Sn4H8N2S2 (C2/c), -1% biaxial strain in the (001) plane; r2SCAN+rVV10; cell parameter a: 14.13 Å; length of lattice vector b: 5.492 Å; c-axis lattice parameter: 13.39 Å; D_calc: 3.717 g/cc; average nearest-neighbor distance ⟨dNN⟩: 1.769 Å; smallest first-neighbour distance of hydrogen: 1.706 Å
Ga5N2PAs2 (R3m), -2.4% biaxial strain in the (0001) plane; DFT (r2SCAN); cell parameter a: 3.574 Å; c-axis lattice parameter: 45.67 Å; D_calc: 5.496 g/cc; average nearest-neighbor distance ⟨dNN⟩: 2.148 Å; smallest first-neighbour distance of phosphorus: 2.270 Å; maximum distance from P to its first-shell neighbors: 2.308 Å
BaCu2InSe3S (Cm), -3% uniaxial strain along [010]; DFT (r2SCAN); cell parameter a: 8.666 Å; length of lattice vector b: 9.336 Å; c-axis lattice parameter: 6.497 Å; D_calc: 5.484 g/cc; average nearest-neighbor distance ⟨dNN⟩: 2.529 Å; smallest first-neighbour distance of barium: 3.165 Å
monoclinic Si7C (Pm); DFT (r2SCAN); cell parameter a: 6.034 Å; length of lattice vector b: 3.622 Å; c-axis lattice parameter: 6.332 Å; D_calc: 2.503 g/cc; average nearest-neighbor distance ⟨dNN⟩: 2.136 Å; lattice angle β of the conventional cell: 90.40 deg
tetragonal Mn2Fe3Ni2 (I4mm); DFT-PBEsol (remark: doubtful); cell parameter a: 2.435 Å; c-axis lattice parameter: 24.60 Å; D_calc: 8.988 g/cc; average nearest-neighbor distance ⟨dNN⟩: 2.425 Å
NiCu2 (Cmcm); DFT (r2SCAN); cell parameter a: 7.482 Å; length of lattice vector b: 4.325 Å; c-axis lattice parameter: 4.101 Å; D_calc: 9.300 g/cc; average nearest-neighbor distance ⟨dNN⟩: 2.470 Å
rhombohedral Tl2Ga2S3Se (R3m); r2SCAN+D3(BJ); cell parameter a: 3.816 Å; c-axis lattice parameter: 48.10 Å; D_calc: 5.939 g/cc; average nearest-neighbor distance ⟨dNN⟩: 2.495 Å
trigonal Ge8SiC7 (P3m1), external pressure of 2 GPa; r2SCAN+rVV10; cell parameter a: 2.903 Å; c-axis lattice parameter: 28.98 Å; D_calc: 5.442 g/cc; average nearest-neighbor distance ⟨dNN⟩: 1.886 Å; smallest first-neighbour distance of silicon: 1.829 Å; maximum distance from Si to its first-shell neighbors: 1.829 Å
NbO2 (I41/a); DFT (r2SCAN); cell parameter a: 9.686 Å; c-axis lattice parameter: 5.992 Å; D_calc: 5.904 g/cc; average nearest-neighbor distance ⟨dNN⟩: 1.952 Å; d_min(Nb–any atom): 1.924 Å; vs experiment: NbO2 (tetragonal, I41/a): density = 5.9 g/cm³ (theoretical density)
orthorhombic CrTi2HfN4 (Cmmm), uniaxial strain ∥ [010]: -0.5%; DFT-PBEsol; cell parameter a: 5.923 Å; length of lattice vector b: 8.436 Å; c-axis lattice parameter: 3.051 Å; D_calc: 8.327 g/cc; average nearest-neighbor distance ⟨dNN⟩: 2.091 Å; smallest first-neighbour distance of titanium: 2.110 Å
monoclinic Y4Au4SiGe3 (Cm), (010) in-plane biaxial strain of -1.2%; DFT (r2SCAN); cell parameter a: 16.62 Å; length of lattice vector b: 4.429 Å; c-axis lattice parameter: 7.506 Å; D_calc: 9.361 g/cc; average nearest-neighbor distance ⟨dNN⟩: 2.694 Å; smallest first-neighbour distance of silicon: 2.509 Å
monoclinic C6NH6Br3 (P21/m), (001) in-plane biaxial strain of -3%; r2SCAN+D3(BJ); cell parameter a: 8.042 Å; length of lattice vector b: 6.301 Å; c-axis lattice parameter: 8.765 Å; D_calc: 2.559 g/cc; average nearest-neighbor distance ⟨dNN⟩: 1.303 Å; smallest first-neighbour distance of hydrogen: 1.041 Å
monoclinic Sr4NbSb3O14 (Cm); DFT-PBEsol; cell parameter a: 27.45 Å; length of lattice vector b: 3.955 Å; c-axis lattice parameter: 5.683 Å; D_calc: 5.559 g/cc; average nearest-neighbor distance ⟨dNN⟩: 2.045 Å; lattice angle β of the conventional cell: 90.03 deg
rhombohedral In7NAs6 (R3m), (0001) in-plane biaxial strain of -1.6%; DFT (r2SCAN); cell parameter a: 4.151 Å; c-axis lattice parameter: 73.09 Å; D_calc: 5.788 g/cc; average nearest-neighbor distance ⟨dNN⟩: 2.520 Å; smallest first-neighbour distance of nitrogen: 2.169 Å; maximum distance from N to its first-shell neighbors: 2.169 Å
C12H8AgN5O3 (C2), at 1.5 GPa; HSE06+D3; cell parameter a: 26.69 Å; length of lattice vector b: 6.290 Å; c-axis lattice parameter: 3.555 Å; D_calc: 2.114 g/cc; average nearest-neighbor distance ⟨dNN⟩: 1.191 Å; smallest first-neighbour distance of silver: 2.212 Å
orthorhombic TiMoCr2N4 (Pmm2), external pressure of 4.5 GPa; DFT (r2SCAN); cell parameter a: 2.963 Å; length of lattice vector b: 4.188 Å; c-axis lattice parameter: 6.018 Å; D_calc: 6.756 g/cc; average nearest-neighbor distance ⟨dNN⟩: 2.071 Å; mean distance between the molybdenum site and the 6 closest atoms: 2.150 Å
triclinic C2H8ClN5O (P-1), uniaxial strain ∥ [001]: -3%; r2SCAN+D3(BJ); cell parameter a: 6.166 Å; length of lattice vector b: 6.209 Å; c-axis lattice parameter: 8.482 Å; D_calc: 1.604 g/cc; average nearest-neighbor distance ⟨dNN⟩: 1.139 Å; smallest first-neighbour distance of nitrogen: 1.017 Å
Ni9ZnSb2 (P4/mmm); DFT (r2SCAN); cell parameter a: 3.656 Å; c-axis lattice parameter: 10.81 Å; D_calc: 9.622 g/cc; average nearest-neighbor distance ⟨dNN⟩: 2.532 Å
chalcopyrite AgInSe2, uniaxial strain ∥ [001]: +1.6%; hybrid DFT (HSE06); cell parameter a: 6.124 Å; c-axis lattice parameter: 12.09 Å; D_calc: 5.578 g/cc; average nearest-neighbor distance ⟨dNN⟩: 2.624 Å; smallest first-neighbour distance of selenium: 2.607 Å; maximum distance from Se to its first-shell neighbors: 2.674 Å; vs experiment: unstrained AgInSe2 (chalcopyrite, I-42d): a = 6.109 Å, density = 5.81 g/cm³ (X-ray)
trigonal NbCr3Al2C2 (P3m1); DFT (r2SCAN); cell parameter a: 2.905 Å; c-axis lattice parameter: 12.97 Å; D_calc: 5.729 g/cc; average nearest-neighbor distance ⟨dNN⟩: 2.160 Å; smallest first-neighbour distance of carbon: 1.945 Å; maximum distance from C to its first-shell neighbors: 2.175 Å
Mg3S2Te (P63mc); hybrid DFT (HSE06); cell parameter a: 4.200 Å; c-axis lattice parameter: 20.35 Å; D_calc: 2.827 g/cc; average nearest-neighbor distance ⟨dNN⟩: 2.499 Å
tetragonal FePt6Ni (P4/mmm), (001) in-plane biaxial strain of +3%; DFT-PBEsol; cell parameter a: 5.595 Å; c-axis lattice parameter: 7.376 Å; D_calc: 18.49 g/cc; average nearest-neighbor distance ⟨dNN⟩: 2.703 Å; smallest first-neighbour distance of iron: 2.702 Å; maximum distance from Fe to its first-shell neighbors: 2.797 Å
tetragonal La5SbBi4 (I4/m), uniaxial strain ∥ [001]: -1%; DFT (r2SCAN); cell parameter a: 10.51 Å; c-axis lattice parameter: 6.571 Å; D_calc: 7.564 g/cc; average nearest-neighbor distance ⟨dNN⟩: 3.286 Å; smallest first-neighbour distance of lanthanum: 3.286 Å; maximum distance from La to its first-shell neighbors: 3.343 Å
orthorhombic SnGe11 (C222), (010) in-plane biaxial strain of -0.5%; DFT (r2SCAN); cell parameter a: 5.725 Å; length of lattice vector b: 17.31 Å; c-axis lattice parameter: 5.724 Å; D_calc: 5.374 g/cc; average nearest-neighbor distance ⟨dNN⟩: 2.471 Å; smallest first-neighbour distance of germanium: 2.455 Å
orthorhombic Si2CSn (Pmm2), external pressure of 3 GPa; DFT (r2SCAN) (remark: doubtful); cell parameter a: 4.052 Å; c-axis lattice parameter: 7.214 Å; smallest first-neighbour distance of carbon: 1.933 Å; ΔV/V0: -5.735 %
beta-MoB (Cmcm), -0.8% uniaxial strain along [010]; DFT (r2SCAN); cell parameter a: 3.153 Å; length of lattice vector b: 8.428 Å; c-axis lattice parameter: 3.090 Å; D_calc: 8.636 g/cc; average nearest-neighbor distance ⟨dNN⟩: 2.083 Å; smallest first-neighbour distance of boron: 1.848 Å; vs experiment: MoB (Cmcm): a = 3.142, b = 8.496, c = 3.072 Å (on the paper's own axes); unstrained MoB (β, Cmcm): density = 8.4 g/cm³
tetragonal Dy2CuGa (P4/mmm); DFT-PBEsol (remark: not the ground state); cell parameter a: 3.452 Å; c-axis lattice parameter: 7.056 Å; D_calc: 9.052 g/cc; average nearest-neighbor distance ⟨dNN⟩: 2.992 Å; smallest first-neighbour distance of copper: 2.972 Å; maximum distance from Cu to its first-shell neighbors: 2.972 Å
rhombohedral Mg3IrO6 (R-3), (0001) in-plane biaxial strain of +1%; DFT (r2SCAN); cell parameter a: 8.663 Å; c-axis lattice parameter: 10.03 Å; D_calc: 5.518 g/cc; average nearest-neighbor distance ⟨dNN⟩: 1.959 Å; smallest first-neighbour distance of magnesium: 2.008 Å; maximum distance from Mg to its first-shell neighbors: 2.198 Å
ScB4N5 (I-4); hybrid DFT (HSE06); cell parameter a: 5.984 Å; c-axis lattice parameter: 3.968 Å; D_calc: 3.699 g/cc; average nearest-neighbor distance ⟨dNN⟩: 1.607 Å
tetragonal Cs2HI (P4/mbm), (001) in-plane biaxial strain of +1%; DFT (r2SCAN); cell parameter a: 8.980 Å; c-axis lattice parameter: 4.346 Å; D_calc: 3.731 g/cc; average nearest-neighbor distance ⟨dNN⟩: 3.318 Å; smallest first-neighbour distance of hydrogen: 3.102 Å; maximum distance from H to its first-shell neighbors: 3.102 Å
tetragonal KAu2P (I-42d), (001) in-plane biaxial strain of +0.75%; DFT (r2SCAN); cell parameter a: 5.837 Å; c-axis lattice parameter: 14.49 Å; D_calc: 6.243 g/cc; average nearest-neighbor distance ⟨dNN⟩: 2.648 Å; smallest first-neighbour distance of potassium: 3.595 Å; maximum distance from K to its first-shell neighbors: 4.127 Å
tetragonal TaTiCo6 (I4mm); DFT (r2SCAN) (remark: doubtful); cell parameter a: 3.575 Å; c-axis lattice parameter: 14.89 Å; D_calc: 10.16 g/cc; average nearest-neighbor distance ⟨dNN⟩: 2.511 Å